PBE run on MnFePtCo5 (Pmmm), +2% uniaxial strain along [010] finished: a = 3.565 angstrom, length of lattice vector b = 5.228 angstrom, c lattice constant = 5.162 angstrom, density = 10.37 g/cc, average nearest-neighbor distance ⟨dNN⟩ = 2.492 angstrom, shortest Pt–X distance (X in the first shell) = 2.581 angstrom
PBEsol run on hexagonal Co3Ge2 (P-6m2), uniaxial strain ∥ [0001]: -1.5% finished: volume per atom = 12.4 A^3/atom
PBEsol run on cubic WS3 (tungsten trisulfide) (Pm-3m), -2.4% (111) biaxial strain (remark: doubtful) finished: strain energy per atom = 10.36 meV atom⁻¹
PBE+D3(BJ) run on sphalerite zinc telluride, +1.6% (001) biaxial strain (remark: without LO-TO splitting) finished: highest phonon wavenumber at q = 0 (without LO–TO splitting) = 195 cm^-1; vs measured: unstrained ZnTe (zinc blende, F-43m): highest zone-centre phonon 177 cm⁻¹ (single crystal, 300 K, off-resonance Raman)
optB88-vdW run on rutile iridium oxide, -1% (110) biaxial strain finished: DOS within ~0.2 eV of EF = 0.487 states/eV per atom
LDA run on InGaSe2 (R3m) finished: lowest ω_opt(Γ) (< 0 if imaginary) = 47.29 cm^-1
MEAM (force field) run on rock-salt TiN (Fm-3m), +1.5% uniaxial strain along [110], other dimensions held finished: lowest ω_opt(Γ) (< 0 if imaginary) = 450.9 cm^-1
PBEsol run on Pu2C3-type yttrium sesquicarbide, +0.75% (001) biaxial strain finished: DOS within ~0.4 eV of EF = 0.360 states/eV per atom, strain energy per atom = 1.160 meV atom⁻¹, average in-plane stress (tensile positive) = 2.194 GPa
PBEsol run on orthorhombic VBaO2S (Pmm2), FM ordering finished: magnetic moment per atom = 0.16 Bohr magnetons per atom
PBEsol run on orthorhombic LuBaO2I (Cmcm) finished: effective mass of electrons = 0.34 m₀
PET-MAD-S 1.6+D3(BJ) (machine-learned potential) run on trigonal Al2InN3 (P3m1), uniaxial strain ∥ [1-100]: -1% finished: volume per atom = 11.9 A^3/atom
PBE+D3(BJ) run on trigonal PtSnS4 (P3m1) finished: volume per atom = 20.5 A^3/atom